PET-OMAD-S (machine-learned potential) run on hexagonal TaLuS2 (tantalum lutetium sulfide) (space group P-6m2) finished: formation energy per atom = -1.0 eV per atom
DFT-PBEsol run on rhombohedral Li2SbNbO6 (space group R-3), ε_[11-20] = -2%, uniaxial finished: avg. transverse strain ε_T = 0.465 %
PBE+D3(BJ) run on hexagonal TiSSe (space group P63mc) finished: cell volume per atom = 20 Å³/atom
PBE+D3(BJ) run on chloromagnesite (magnesium dichloride) finished: Hill shear modulus = 12.65 GPa, Young's modulus (Voigt–Reuss–Hill average) = 31.92 GPa, c11 = 72.82 GPa, c12 = 18.47 GPa, c13 = 7.32 GPa
DFT-PBEsol run on monoclinic Hf3ZrC2N2 (space group Pm), ε_[001] = -0.5%, uniaxial finished: unit-cell parameter a = 5.597 Å, lattice constant b = 3.234 Å, cell parameter along the c axis = 5.567 Å, calculated density = 11.86 g/cc, average distance from each atom to its closest neighbor = 2.267 Å, minimum distance from N to its nearest neighbors = 2.262 Å
DFT-r2SCAN run on orthorhombic FePd2Pt intermetallic (space group Fmmm), non-spin-polarized finished: DOS within ~0.4 eV of E_F = 1.766 states/eV per atom
DFT-PBE run on tetragonal Pb2TiSnO6 (lead titanium tin oxide) (space group I4mm), biaxially strained by +1% in the (001) plane finished: cell volume per atom = 15 Å³/atom
PBEsol+D3(BJ) run on 4H-SnS2 (space group P63mc) finished: calculated lowest direct bandgap = 1.247 eV; vs experiment: SnS2 (CdI2 type, P-3m1): smallest direct gap = 2.88 eV (single crystal, forbidden direct transitions, optical absorption)
vdW-DF-cx run on NiCl2 (space group P-3m1) finished: Hill shear modulus = 18.80 GPa, Young's modulus (Voigt–Reuss–Hill average) = 47.05 GPa, largest local spin magnetic moment μ_spin = 1.424 Bohr magnetons, E − E(R-3m) = -2.31 meV atom⁻¹, Poisson's ratio (Voigt–Reuss–Hill average) = 0.252; vs experiment: NiCl2 (CdCl2 type, R-3m): ordered moment = 2.11 μB (for Ni)
PBE+D3(BJ) run on orthorhombic Ti2N2ClBr (space group Pmm2), biaxially strained by +0.75% in the (001) plane finished: lowest optical phonon frequency at Γ (imaginary shown as negative) = 78.61 cm-1
DFT-PBE run on cubic nickel monoaluminide (space group P213) finished: formation energy per atom = -0.6 eV per atom; vs experiment: NiAl (cubic, Pm-3m): formation enthalpy = -118.4 kJ/mol (298 K)
PET-MAD-S 1.6 (machine-learned potential) run on trigonal InGaSb2 (indium gallium antimonide) (space group P3m1) finished: lowest optical phonon frequency at Γ (imaginary shown as negative) = 40.40 cm-1
DFT-PBEsol run on zinc-blende SnC (space group F-43m) finished: calculated lowest direct bandgap = 0.796 eV
PBE+D3(BJ) run on Ta2PdS6 (space group C2/m) finished: unit-cell parameter a = 11.59 Å, lattice constant b = 3.245 Å, cell parameter along the c axis = 9.839 Å, calculated density = 6.533 g/cc, average distance from each atom to its closest neighbor = 2.400 Å, ∠(a, c) of the conventional cell = 114.8 degrees; vs experiment: a = 11.787, b = 3.272, c = 9.971 Å (diffraction, on the paper's own axes)
DFT-PBE run on Cd2YNbO6 (space group Cc) finished: formation energy per atom = -2.2 eV per atom
DFT-PBEsol run on zinc-blende SiGe finished: Hill shear modulus = 57.50 GPa, Young's modulus (Voigt–Reuss–Hill average) = 139.5 GPa, E − E(P3m1) = -12.38 meV atom⁻¹, Poisson's ratio (Voigt–Reuss–Hill average) = 0.213, Vickers hardness (empirical model) = 8.683 GPa
vdW-DF-cx run on trigonal MgHgSe2 (magnesium mercury selenide) (space group P3m1), ε_[1-100] = -1.5%, uniaxial finished: lowest optical phonon frequency at Γ (imaginary shown as negative) = 28.12 cm-1
DFT-PBEsol run on MoMn3Zn4 (space group P4/mmm) finished: cell volume per atom = 13 Å³/atom
DFT-PBE run on orthorhombic monostrontium ruthenate (space group Imma) finished: net magnetic moment μ = 0.4 Bohr magnetons per atom; vs experiment: SrRuO3 (orthorhombic distorted perovskite (GdFeO3 type), Pnma): saturation moment per atom = 0.28 μB (high-field magnetization)
PET-OMAD-S (machine-learned potential) run on orthorhombic Nb2WMoSi8 (niobium tungsten molybdenum silicide) (space group Cmm2) finished: Hill shear modulus = 132.7 GPa, Young's modulus (Voigt–Reuss–Hill average) = 320.2 GPa, Poisson's ratio (Voigt–Reuss–Hill average) = 0.206, longitudinal sound velocity v_l (polycrystalline) = 7.214 km s⁻¹, polycrystalline transverse sound velocity = 4.389 km s⁻¹, θ_D^el = 600.9 K
DFT-PBE run on trigonal Co2PtSi6 (cobalt platinum silicide) (space group P-3m1) finished: DOS within ~0.2 eV of E_F = 0.241 states/eV per atom
DFT-PBEsol run on monoclinic HfSn3O8 (hafnium tin oxide) (space group P2/m) finished: conduction-band effective mass = 0.25 m0
PBE+D3(BJ) run on Hf3ZrSe8 (space group C2/m), -1% biaxial strain in the (100) plane finished: cell volume per atom = 24 Å³/atom
GW (G0W0@PBE) run on rhombohedral germanium monoselenide (remark: doubtful: the step to a band edge, which was taken from another method's bands, may not hold here) finished: calculated lowest direct bandgap = 0.234 eV; vs experiment: GeSe (Pnma): smallest direct gap = 1.15 eV (single crystal, room-temperature absorption)